* Sr$_{3}$SSe$_{2}$ (Immm, no. 71): DFT (r2SCAN) density 4.201 g/cm³, mean distance to the nearest neighbour 3.077 Å, lattice constant a 4.382 Å, lattice constant b 6.208 Å, lattice constant c 13.16 Å, mean distance from the Sr site to its 6 nearest neighbours 3.102 Å
* ZnAuRuZr (I$\bar{4}$m2, no. 119): MACE-MPA-0 (machine-learned potential) (remark: without LO-TO splitting) highest zone-center phonon frequency 195 cm-1
* Hf$_{2}$Te (I4/mmm, no. 139), cell parameters taken from Ti$_{2}$Te: DFT (r2SCAN) density of states within about 0.2 eV of the Fermi level 0.522 states/eV per atom, mean Fermi velocity 6.137 10⁵ m/s, Drude plasma energy (mean over directions) 5.600 eV, Drude plasma energy (in the basal plane) 5.303 eV, Drude plasma energy (along c) 6.152 eV, resistivity times mean free path, ρλ (mean over directions) 10.86 10⁻¹⁶ Ω m²
* Nb$_{3}$SeO$_{8}$ (C2/m, no. 12): MS-PBEl (remark: doubtful: it includes the strain energy of another functional's geometry) formation energy -1.71 eV/atom
* In2SnSb (R3m): MS1 (remark: doubtful: it includes the strain energy of another functional's geometry) formation energy 0.05 eV/atom
* orthorhombic W2TiMoSe8 (Pmm2): GFN1-xTB (tight binding) (remark: doubtful: it relaxed to a cell whose proportions differ from the given one's by over 8%) lowest optical phonon at the zone centre (negative if imaginary) 15.57 cm⁻¹
* SnMgCa$_{2}$N (P4/mmm, no. 123): AM05 (remark: doubtful) density of states within about 0.2 eV of the Fermi level 0.438 states/eV per atom
* ZnSr$_{2}$BaSi$_{2}$O$_{8}$ (P$\bar{3}$m1, no. 164), (11$\bar{2}$0) in-plane biaxial strain of -2.25%: DFT (r2SCAN) lattice constant a 5.440 Å, lattice constant c 6.871 Å, density 5.197 g/cm³, mean distance to the nearest neighbour 1.828 Å, shortest distance from O to its first shell of neighbours 1.590 Å, longest distance from O to its first shell of neighbours 1.639 Å
* Pd$_{3}$NiW (Cm, no. 8): rVV10 (remark: doubtful: it includes the strain energy of another functional's geometry) energy of mixing from WPd4 and WNi4 in the I4/m structure 38.14 meV/atom
* ZrHf$_{3}$CN$_{2}$ (I4mm, no. 107): optB88-vdW density of states within about 0.2 eV of the Fermi level 0.498 states/eV per atom
* BiIrS (Pca2$_{1}$, no. 29): DFT (PBEsol) hole mass (harmonic mean over directions) 0.464 m_e, shear modulus (Hill average) 80.08 GPa, Young's modulus (Hill average) 203.3 GPa, Poisson's ratio (Hill average) 0.270, longitudinal speed of sound in a polycrystal 4.523 km/s
* Fe$_{7}$Pd$_{2}$ (P$\bar{3}$1m, no. 162), cell parameters taken from Co$_{2}$Fe$_{7}$: DFT (PBEsol) (remark: doubtful: the cells may be in different spin or electronic states, so their differences needn't come from the stated change; without LO-TO splitting) highest zone-center phonon frequency 379 cm-1
* NiZr$_{2}$Si$_{2}$ (P4/mbm, no. 127): DFT (r2SCAN) density of states within about 0.2 eV of the Fermi level 0.426 states/eV per atom
* KNbO$_{3}$ (potassium metaniobate) (Amm2, no. 38): OFR2 volume 12.9 Å³/atom; vs experiment: volume 12.94 Å³/atom (diffraction)
* CaLaIrZn (Amm2): DFT (PBEsol) volume 23.7 Å³/atom
* PtBaTe (I4$_{1}$md, no. 109): DFT (PBEsol) density of states within about 0.4 eV of the Fermi level 0.206 states/eV per atom, highest zone-centre vibration of the computed cell 171.6 cm⁻¹
* Ir$_{4}$YSc (F$\bar{4}$3m, no. 216): hybrid DFT (HSE06) formation energy -0.85 eV/atom
* W2AlGaS8 (Cm): hybrid DFT (HSE06) formation energy -0.60 eV/atom
* RuWTa$_{2}$ (F$\bar{4}$3m, no. 216): AM05 density of states within about 0.2 eV of the Fermi level 0.653 states/eV per atom, mean Fermi velocity 3.483 10⁵ m/s
* GaOsOCl$_{4}$ (C2/m, no. 12): r2SCAN+rVV10 mean distance from the Ga site to its 8 nearest neighbours 2.959 Å
* GaKSSe (C2/m, no. 12): r2SCAN+rVV10 volume 25.6 Å³/atom
* ordered TaGe$_{0.25}$Si$_{1.75}$ (P4mm, no. 99): MS-PBEl volume 14.7 Å³/atom
* Sn$_{6}$SiO$_{8}$ (F$\bar{4}$3m, no. 216), shear strain of +2.25% between the [110] and [001] directions: DFT (PBEsol) (remark: without LO-TO splitting) highest zone-center phonon frequency 828 cm-1
* zinc-blende MgSe (F-43m), +2.4% biaxial strain in the (001) plane, other dimensions held: DFT (PBEsol) calculated band gap 2.29 eV; vs experiment: unstrained MgSe (zinc blende, F-43m): band gap 4.05 eV (300 K)